| Compound | Space group | System | Theory | Remark | Result | experiment |
|---|---|---|---|---|---|---|
| Fe2PdNi | P3m1 | - | EAM (force field) | - | bulk modulus B0 132 GPa | - |
| MnP-type nickel monosilicide | Pnma | biaxial ε∥ = -0.8%, (001) plane | LDA | - | cell volume per atom 11.4 Å3/atom | unstrained NiSi (Pnma): volume = 12.15 Å³/atom (diffraction) |
| Pb3HfNb2O9 | Cmmm | - | MACE-MPA-0 (machine-learned potential) | - | lowest zone-center optical phonon frequency (negative if imaginary) -60.09 cm⁻¹ | - |
| HfGeO4 | I41/a | - | HSE06@PBE | - | calculated minimum direct energy gap 6.318 eV | - |
| Mo2Se3Te | P3m1 | - | HSE06@PBE | - | calculated minimum direct energy gap 1.605 eV | Mo2Se3Te (alloy, P63/mmc): optical gap = 1.42 eV (1 layer, photoluminescence peak) |
| SbB2As3 | P-6m2 | biaxial ε∥ = +2%, (0001) plane | LDA | - | calculated electronic band gap 0.00 eV | - |
| damiaoite (PtIn2) | - | biaxial ε∥ = +1%, (001) plane | PET-OMat-S (machine-learned potential) | - | strain energy Es 1.300 meV atom⁻¹; average of the two in-plane principal stresses (tension taken as positive) 0.913 GPa | - |
| SiGe | R3m | -0.5% biaxial strain in the (0001) plane | Tersoff (force field) | without LO-TO splitting | highest phonon wavenumber at q = 0 (without LO–TO splitting) 501 cm⁻¹ | Si0.5Ge0.5 (diamond-type random alloy, Fd-3m): highest zone-centre phonon = 490 cm⁻¹ (film, 300 K, Raman scattering) |
| Ti4GeSi7 | C2 | +1% uniaxial strain along [001] | PBEsol | - | cell volume per atom 14.1 Å3/atom | - |
| rock-salt GaN | Fm-3m | - | PBEsol | - | cell volume per atom 9.4 Å3/atom | GaN (P63mc): volume = 11.52 Å³/atom (diffraction) |
| GeSi2 | Imm2 | - | r²SCAN | - | calculated electronic band gap 0.75 eV | - |
| LiCaZn2 | F-43m | - | RPBE | - | lowest zone-center optical phonon frequency (negative if imaginary) 141.6 cm⁻¹ | - |
| Sb2AlP2As | P3m1 | - | MACE-MPA-0 (machine-learned potential) | doubtful: it relaxed to a cell whose proportions differ from the given one's by over 8% | cell volume per atom 29.0 Å3/atom | - |
| GaSe | - | sheet, +1.5% uniaxial strain along a shortest lattice vector | LDA | doubtful | harmonic mean of the directional hole effective masses 2.858 m_e | - |
| grattarolaite (Fe3PO7) | R3m | - | r²SCAN | - | largest atomic spin magnetic moment 4.040 μ_B | ordered moment = 4.14 μB (rhombohedral, for Fe, neutron powder diffraction) |
| B2 CoGa | - | - | LDA | without LO-TO splitting | highest phonon wavenumber at q = 0 (without LO–TO splitting) 249 cm⁻¹ | - |
| SrCuZnGe2 | I-4m2 | biaxial ε∥ = -0.75%, (001) plane | PBE | - | calculated electronic band gap 0.00 eV | - |
| Sr2SbVO6 | Pm | - | PBE | - | smallest first-neighbour distance of strontium 2.534 Å; distance from Sr to its farthest first-shell neighbor 2.832 Å | - |
| Ba2LaSbS6 | Fm-3m | - | PW91 | - | calculated electronic band gap 0.23 eV | - |
| Mn3Fe3GaGe | P4mm | biaxial ε∥ = +2.25%, (001) plane | PBE | - | mean density of states in a window of roughly ±0.2 eV centred on EF 0.791 states/eV per atom; spin polarization P close to the Fermi level 24.32 %; largest atomic spin magnetic moment 2.123 μ_B; strain energy Es 5.077 meV atom⁻¹; average of the two in-plane principal stresses (tension taken as positive) 2.484 GPa | - |
| CdPTe3 | C2/m | - | PBEsol+D3(BJ) | doubtful: it includes the strain energy of another functional's geometry | formation energy per atom 0.02 eV per atom | - |
| anti-Ruddlesden-Popper Ba4Sb2O | I4/mmm | - | RPBE | - | formation energy per atom -1.63 eV per atom | - |
| cuprous chromite | C2/m | +1% (001) biaxial strain, out-of-plane dimension fixed | PBEsol | doubtful | harmonic mean of the directional hole effective masses 2.920 m_e | - |
| SiSn | Fmmm | -1.2% biaxial strain in the (010) plane | HSE06 | - | calculated electronic band gap 0.00 eV | - |
| alpha-GeSe | Pnma | - | LDA+SOC | - | calculated electronic band gap 0.54 eV | band gap = 1.0 eV (single crystal, optical absorption) |
| Pt2ZnCoO4 | P2/m | biaxial ε∥ = -1%, (100) plane | PBE | - | mean density of states in a window of roughly ±0.2 eV centred on EF 0.604 states/eV per atom; strain energy Es 2.812 meV atom⁻¹; average of the two in-plane principal stresses (tension taken as positive) -3.951 GPa | - |
| indium(III) fluoride | Pnma | - | PBEsol | doubtful | harmonic mean of the directional hole effective masses 4.808 m_e | - |
| SrZn2Sb2 | P-3m1 | -1.5% axial strain in the [11-20] direction | RPBE | - | mean density of states in a window of roughly ±0.2 eV centred on EF 0.032 states/eV per atom; strain energy Es 1.519 meV atom⁻¹; applied uniaxial stress (σ > 0 for tension) -0.931 GPa | - |
| WMoTe4 | - | two-dimensional structure | HSE06 | - | calculated minimum direct energy gap 1.623 eV | - |
| zirconium tetrabromide | P2/c | biaxial ε∥ = +3%, (001) plane | optB86b-vdW | doubtful: the k-points may have missed a band edge, or a crossing of bands | electron band mass 3.19 m_e | - |
| LiZn | P4/mmm | - | PBEsol | - | density 4.263 g cm⁻³; average distance from each atom to its closest neighbor 2.636 Å | - |
| Zr2Nb2MoC5 | R-3m | biaxial ε∥ = +3%, (11-20) plane | PBE | - | cell volume per atom 12.2 Å3/atom | - |